1. CaC2-type LaC<sub>2</sub>, -0.8% axial strain in the [001] direction: DFT-PBEsol volume per atom 16.4 Å³/atom [measured: unstrained LaC2 (I4/mmm): volume 16.95 Å³/atom (diffraction)]
2. hcp Ti: DFT (LDA) volume per atom 16.1 Å³/atom [measured: volume 17.64 Å³/atom (diffraction)]
3. CsLaAl2As2 (Pm): PBE+D4 volume per atom 34.0 Å³/atom
4. rutile FeF<sub>2</sub>: PET-OMat-S (machine-learned potential) volume per atom 12.8 Å³/atom [measured: volume 12.17 Å³/atom (diffraction)]
5. La<sub>5</sub>Os<sub>3</sub>CoO<sub>16</sub> (P-1, no. 2): PBE+U volume per atom 13.1 Å³/atom
6. Li<sub>5</sub>F<sub>3</sub>Cl<sub>2</sub> (R-3m, no. 166), under an applied pressure of 1.5 GPa: PET-OMAD-S+D3(BJ) (machine-learned potential) volume per atom 10.5 Å³/atom
7. Li4AuInSn2 (R-3m): DFT-PBEsol volume per atom 17.5 Å³/atom
8. SiTa (I-4m2, no. 119): DFT (LDA) volume per atom 16.1 Å³/atom